{"compound": "LaFeSi", "space_group": "P4/nmm", "system": "(100) surface, 4.0 Å film", "method": "vdW-DF-C09", "E_vac − E_F [eV]": 2.62, "experiment": "LaFeSi (P4/nmm): work function = 3.2 eV (powder)"}
{"compound": "NaYBi(001) slab", "space_group": "I4/mmm", "system": "8.3 Å film", "method": "DFT-PBEsol", "E_vac − E_F [eV]": 3.14}
{"compound": "rutile HfO2", "space_group": "P42/mnm", "system": "(001) surface, 11.2 Å film", "method": "DFT-PBE", "calculated energy gap [eV]": 3.47, "experiment": "bulk HfO2 (monoclinic, P21/c): band gap = 5.7 eV"}
{"compound": "CaBe₂Ge₂", "space_group": "P4/nmm", "system": "neutral Ge vacancy (V_Ge) (4-fold site), 30-atom cell, from the pure elements", "method": "revTPSS", "remark": "doubtful: it includes the strain energy of another functional's geometry", "defect formation enthalpy ΔH_f [eV]": 1.25}
{"compound": "NbSiC₂(11-20) slab", "space_group": "R3m", "system": "4.8 Å film", "method": "DFT (LDA)", "E_vac − E_F [eV]": 4.64}
{"compound": "InAlO3", "space_group": "R3m", "system": "neutral Al vacancy, 35-atom cell", "method": "DFT-PBE", "average outward movement of the atoms coordinating the defect site [Å]": 0.295, "largest host-atom relaxation distance [Å]": 0.392}
{"compound": "Lu₄MgHgS₈", "space_group": "F-43m", "method": "SevenNet-l3i5 (machine-learned potential)", "speed of sound (shear waves, polycrystal) [km s⁻¹]": 2.030, "Debye temperature Θ_D from the average sound velocity [K]": 234.4}
{"compound": "γ′-NbCo₃", "method": "DFT-PBE", "calculated energy gap [eV]": 0.00}
{"compound": "hexagonal close-packed calcium", "method": "DFT-r2SCAN", "mean atomic volume [Å3/atom]": 43.4, "experiment": "Ca (Fm-3m): volume = 43.93 Å³/atom (298 K, diffraction)"}
{"compound": "In₄AlP₃As₂(11-20) slab", "space_group": "R3m", "system": "4.2 Å film", "method": "PET-OMat-S (machine-learned potential)", "surface energy γ [J/m^2]": 0.43}
{"compound": "HT-lithium cobalt oxide", "method": "optB86b-vdW", "remark": "doubtful: it includes the strain energy of another functional's geometry", "formation energy [eV per atom]": -1.72, "experiment": "formation enthalpy = -678.1 kJ/mol (powder, 298 K, high-temperature oxide melt drop solution calorimetry)"}
{"compound": "RuCoNiGe₆(11-20) slab", "space_group": "P3m1", "system": "8.1 Å film", "method": "DFT-PBE", "E_vac − E_F [eV]": 4.57}
{"compound": "Au₂Tl₃Ga", "space_group": "Fmm2", "method": "PET-OMAD-S (machine-learned potential)", "Debye temperature Θ_D from the average sound velocity [K]": 88.58}
{"compound": "hafnium germanate", "space_group": "C2/c", "system": "neutral Ge-on-Hf antisite defect (Ge_Hf), 24-atom cell", "method": "DFT-r2SCAN", "average outward movement of the atoms coordinating the defect site [Å]": -0.035, "largest host-atom relaxation distance [Å]": 0.199}
{"compound": "B1 hafnium carbide(110) slab", "system": "9.8 Å film", "method": "DFT-r2SCAN", "E_vac − E_F [eV]": 3.52, "experiment": "HfC (Fm-3m): work function = 4 eV"}
{"compound": "niobium", "method": "optB88-vdW", "electronic DOS in a window of about ±0.4 eV centered on the Fermi energy [states/eV per atom]": 1.377}
{"compound": "Mo₄S₃Se₄Te", "space_group": "P3m1", "method": "PBE+D3(BJ)", "lattice parameter a [Å]": 3.256, "unit-cell edge length c [Å]": 25.18}
{"compound": "L12 Fe₃Ga(111) slab", "system": "4.2 Å film", "method": "DFT-r2SCAN", "magnetic moment [μ_B/atom]": 2.05}
{"compound": "indium monoselenide(010) slab", "space_group": "Pnnm", "system": "16.6 Å film", "method": "DFT-PBEsol", "surface energy γ [J/m^2]": 0.58}
{"compound": "Zr8S8Te5Se3", "system": "sheet", "method": "DFT-PBEsol", "average nearest-neighbor distance [Å]": 2.623, "mean bond length at the Se site for 3-fold coordination [Å]": 2.682, "mean bond length at the Te site for 3-fold coordination [Å]": 2.915}
{"compound": "Hg₄ZnSe₅(11-20) slab", "space_group": "R3m", "system": "6.4 Å film", "method": "LAK", "valence band maximum below the vacuum level [eV]": 5.57}
{"compound": "β-Li2SO4", "space_group": "P21/c", "system": "(100) surface, 8.1 Å film", "method": "DFT (LDA)", "remark": "doubtful: it includes the strain energy of another functional's geometry", "surface energy γ [J/m^2]": 0.37}
{"compound": "bismuth telluride", "space_group": "R-3m", "system": "sheet, 1 layer", "method": "PBE+D3(BJ)", "average nearest-neighbor distance [Å]": 3.093, "distance between the outermost atomic planes [Å]": 7.576, "lattice parameter a [Å]": 4.349}
{"compound": "hP12-tungsten diboride", "space_group": "P6₃/mmc", "system": "neutral B vacancy (V_B) (site 1 of 3), 48-atom cell, B-rich", "method": "DFT-PBE", "remark": "doubtful: it includes the strain energy of another functional's geometry", "defect formation enthalpy ΔH_f [eV]": 2.51}
{"compound": "NbSe2", "space_group": "P63/mmc", "method": "DFT-r2SCAN", "electronic DOS in a window of about ±0.4 eV centered on the Fermi energy [states/eV per atom]": 0.576}
{"compound": "WSSe", "space_group": "Pm", "system": "sheet, 4 layers", "method": "DFT-HSE06", "calculated energy gap [eV]": 1.01, "experiment": "WSSe (P3m1): optical gap = 1.89 eV (film, 1 layer, 4 K, reflectance contrast and photoluminescence)"}
{"compound": "Co", "space_group": "Fm-3m", "system": "(001) surface, 8.7 Å film", "method": "rev-vdW-DF2", "remark": "doubtful: it includes the strain energy of another functional's geometry", "surface energy γ [J/m^2]": 2.88, "experiment": "Co (Fm-3m): mean surface energy = 1.95 J/m² (solid at melting point)"}
{"compound": "aluminum chloride", "space_group": "C2/m", "system": "sheet, 4 layers", "method": "r²SCAN+rVV10", "EA [eV]": 2.20}
{"compound": "L10 CoPt", "space_group": "P4/mmm", "system": "neutral Co vacancy, 32-atom cell, Co-rich", "method": "DFT-PBEsol", "defect formation enthalpy ΔH_f [eV]": 1.42}
{"compound": "HgZn₅S₃Se₃", "space_group": "P3m1", "system": "P atom occupying a S lattice site (P_S) (next to 3 Hg and 1 Zn), 1 in 9", "method": "PET-OMat-S (machine-learned potential)", "substitution energy E_sub [eV]": 1.29}
{"compound": "InGaN₂(110) slab", "space_group": "I-42d", "system": "6.8 Å film", "method": "PBE0@PBE", "EA [eV]": 4.33}
{"compound": "Mg₂Sn₂As₃", "space_group": "R3m", "method": "SevenNet-l3i5 (machine-learned potential)", "formation energy [eV per atom]": -0.22}